Task: estimate the DD-r²SCANH result for naphthalene (C10H8).
Answer: calculated band gap Eg 5.2 eV
When C10H8 (P21/c) is measured, the band gap is 5.0 eV (lower end of the quoted range of measured gaps).

Q: What does LDA give for Ag3 Co1 Cu2 (No. 12) (120° spin-spiral state)?
A: The magnetic moment per atom is 0.0 μ_B/atom.

Task: estimate the r²SCAN result for HfAgF6 (R-3).
Answer: lattice parameter a 5.295 angstrom, unit cell dimension c 14.96 angstrom, calculated density 5.489 g/cc and avg. NN distance rNN 2.019 angstrom

Task: estimate the rev-vdW-DF2 result for Br1 C3 N1 (No. 11).
Answer: calculated band gap Eg 3.3 eV

Q: What does MACE-MPA-0 (machine-learned potential) give for Bi3 Ca7 O2 (No. 139) (remark: without LO-TO splitting)?
A: The highest optical phonon frequency at Γ is 250 cm-1.

Task: estimate the rev-vdW-DF2 result for Se8 Ta1 W3 (No. 187) (+1% [11-20] uniaxial strain).
Answer: average DOS within approximately ±0.4 eV of the Fermi level 0.224 states/eV per atom, strain-induced change in total energy 0.999 meV per atom and uniaxial tensile stress (negative in compression) 1.604 GPa

Task: estimate the r²SCAN result for Co1 Ni2 Sb8 (No. 2).
Answer: mean atomic volume 22 Å3/atom

Q: What does PBEsol give for Co3 Fe3 Mn1 Pt1 (No. 99) (remark: not the ground state)?
A: The average DOS within approximately ±0.2 eV of the Fermi level is 1.139 states/eV per atom, the spin polarization near EF is -3.29 % and the largest local spin magnetic moment μ_spin is 2.950 μ_B.

Task: estimate the PBEsol result for 4H-GeC (P63mc) (-3% uniaxial strain along [0001]).
Answer: hole effective mass (harmonic mean over directions) 0.391 m0, strain-induced change in total energy 15.82 meV per atom and uniaxial tensile stress (negative in compression) -14.16 GPa

Q: What does MACE-MPA-0 (machine-learned potential) give for ScFe2Ga4 (I4/mmm) (at 6 GPa)?
A: The mean atomic volume is 14 Å3/atom.

Task: estimate the rVV10 result for Re1 S8 Ti1 V2 (No. 25) (ordered Pmm2 structure with 57% unlike-atom pairs).
Answer: calculated band gap Eg 0.0 eV

Task: estimate the r²SCANh result for K4 Pt2 Se1 Te3 (No. 8) ((100) biaxial strain, ε∥ = +1.6%, ε⊥ = 0).
Answer: calculated band gap Eg 1.6 eV